Simulation summary

C₂₀H₁₆ in P1̄, at 3 GPa
functional: HSE06+D3
lattice parameter a: 7.213 angstrom
unit-cell parameter b: 7.336 angstrom
lattice constant c: 11.73 angstrom
ρ: 1.497 g/cc
mean nearest-neighbour distance: 1.139 angstrom
shortest C–neighbor distance in the first coordination shell: 1.063 angstrom
experiment: C20H16 (P-1): a = 7.632, b = 7.818, c = 12.445 Å (single crystal, 143 K, single-crystal X-ray diffraction, on the paper's own axes)

Li4OBr2 in I4/mmm, +1% biaxial strain in the (110) plane
functional: HSE06 hybrid DFT
lattice parameter a: 3.913 angstrom
lattice constant c: 13.94 angstrom
ρ: 3.169 g/cc
mean nearest-neighbour distance: 2.153 angstrom
shortest Li–neighbor distance in the first coordination shell: 1.882 angstrom
distance from Li to its farthest first-shell neighbor: 1.957 angstrom

InRhF₆ in R3̄
functional: HSE06 hybrid DFT
lattice parameter a: 5.207 angstrom
lattice constant c: 14.08 angstrom
ρ: 5.000 g/cc
mean nearest-neighbour distance: 1.987 angstrom

Co₂AuCu₂In in P3m1
functional: GGA-PBEsol
lattice parameter a: 4.206 angstrom
lattice constant c: 5.235 angstrom
ρ: 11.53 g/cc
mean nearest-neighbour distance: 2.547 angstrom
shortest Co–neighbor distance in the first coordination shell: 2.539 angstrom
distance from Co to its farthest first-shell neighbor: 2.970 angstrom